First-principles data

According to r2SCAN meta-GGA, In3AlNSb3 (Amm2) has a longest distance from In to its first shell of neighbours of 2.393 Å. At the DFT (PBEsol) level, Cd3ZnSe4 (P-43m) (remark: doubtful) shows a mean electronic relative permittivity of 9.614 and a long-wavelength refractive index (mean over directions) of 3.101. At the WC level, KNa2P (Pmmn) (remark: without LO-TO splitting) shows a highest zone-center phonon of 232 cm⁻¹. According to HSE06 hybrid DFT, CuHg2GaSeS3 (P1) has a calculated band gap of 0.9 eV. At the r2SCAN+SOC level, MoWGe4 (Cmmm) shows a calculated band gap of 0.0 eV. According to BLYP, Sc4S3O3 (C2) has an electron effective mass of 0.70 electron masses. According to AM05, NiAs-type AlAs (-1% uniaxial strain along [0001]) has a lowest optical phonon at the zone centre (negative if imaginary) of 164.3 cm⁻¹. At the HISS+SOC level, NbRu (Cmcm) shows a calculated band gap of 0.0 eV. In experiments on Mg0.5Zn0.5O (alloy), the band gap is 4.5 eV (film, metastable solid solution). At the HSE06 hybrid DFT level, MgZnO2 (Cm) shows a calculated band gap of 3.6 eV. Measurements on Sr2GaNbO6 (I4/m) find a = 5.575 Å (X-ray powder diffraction). At the r2SCAN meta-GGA level, Sr2GaNbO6 (I4/m) shows a density of 5.876 g/cm³, a mean distance to the nearest neighbour of 2.111 Å, a lattice constant a of 5.561 Å, a lattice constant c of 7.928 Å and a mean distance from the Nb site to its 6 nearest neighbours of 1.980 Å. According to MACE-MPA-0 (machine-learned potential), stannite Cu2HgSnS4 (+0.75% biaxial strain in the (001) plane) has a volume of 22 Å³ per atom. According to DFT (PBEsol), Be3Zn5S5Se3 (P3m1) (remark: without LO-TO splitting) has a highest zone-center phonon of 621 cm⁻¹. According to DFT (PBEsol), LaAu2Cd (Fm-3m) has a density of states within about 0.2 eV of the Fermi level of 0.763 states/eV per atom and a mean Fermi velocity of 5.646 10⁵ m/s. At the DFT (PBEsol) level, CdIn2S4 (I-42m) (+4.5% shear strain between [001] and [100]) shows an energy relative to the unstrained cell of 3.320 meV/atom and a shear stress of 0.951 GPa. At the sX-LDA level, Sc2Br4ICl (Cm) shows an electron effective mass of 1.05 electron masses. According to r2SCAN meta-GGA, Ca2AgMg (Amm2) has a density of states within about 0.2 eV of the Fermi level of 0.680 states/eV per atom, a mean Fermi velocity of 5.397 10⁵ m/s, a shear modulus (Hill average) of 11.33 GPa, a Young's modulus (Hill average) of 30.13 GPa, a Poisson's ratio (Hill average) of 0.330 and a longitudinal speed of sound in a polycrystal of 3.883 km/s. According to SCAN0, HBr phase III (at 1.5 GPa) has a calculated band gap of 7.0 eV. At the mBJ level, In2BiSbS6 (Pmn2_1) (+1.5% biaxial strain in the (100) plane, other dimensions held) shows a calculated band gap of 2.3 eV. At the DFT (PBEsol) level, Pt2AgB (P-3m1) shows an elastic constant C13 of 176.1 GPa, an elastic constant C33 of 223.5 GPa, an elastic constant C44 of 69.63 GPa, a Drude plasma energy (mean over directions) of 5.280 eV, a Drude plasma energy (in the basal plane) of 4.796 eV and a Drude plasma energy (along c) of 6.136 eV. According to DFT (PBEsol), In4PAs2Sb (P-4m2) (remark: without LO-TO splitting) has a highest zone-center phonon of 288 cm⁻¹. According to DFT (PBEsol), LaCuAl3 (I4mm) has a formation energy of -0.5 eV per atom. At the r2SCAN meta-GGA level, GaB2P2Sb (P3m1) (at 5 GPa) shows a change in volume of -4.132 %. At the MS1 level, MgCuPd2 (P4/mmm) (on the lattice of MgPtPd2) shows a density of states within about 0.2 eV of the Fermi level of 0.404 states/eV per atom and a mean Fermi velocity of 6.565 10⁵ m/s. According to HSE06 hybrid DFT, AuSnSb2 (Cmmm) (at 0.5 GPa) (remark: without LO-TO splitting) has a highest zone-center phonon of 138 cm⁻¹. At the PET-OMAD-S (machine-learned potential) level, TaW4 (I4/mmm) (remark: without LO-TO splitting) shows a highest zone-center phonon of 201 cm⁻¹. At the rVV10 level, Au2Ga2S3Se (R3m) shows a density of states within about 0.2 eV of the Fermi level of 0.345 states/eV per atom. According to WC, ScInAl2N4 (P2/m) (at 6 GPa) has a calculated smallest direct gap of 1.908 eV. Experimentally, SrO (Fm-3m) has a static permittivity of 13.3 (273 K, at 2 MHz). At the r2SCAN+D3(BJ) level, SrO (P6_3/mmc) (started as wurtzite) shows a static dielectric constant of 9. At the HSE06 hybrid DFT level, AgMg2InO4 (I-42m) shows a calculated smallest direct gap of 2.077 eV. At the DFT-LDA level, Pd2In2Sn (P-3m1) (remark: doubtful: it includes the strain energy of another functional's geometry) shows a formation energy of -0.5 eV per atom. According to PET-OMat-S (machine-learned potential), Ca2Zn2SiGe (C2/m) has a transverse speed of sound in a polycrystal of 2.937 km/s and an elastic Debye temperature of 347.2 K. According to r2SCAN+D3(BJ), Ba2SH2 (P-3m1) (at 1.5 GPa) has a lowest optical phonon at the zone centre (negative if imaginary) of 76.03 cm⁻¹, a mean electronic relative permittivity of 3.980, a long-wavelength refractive index (mean over directions) of 1.995 and a birefringence (extraordinary less ordinary index) of 0.008.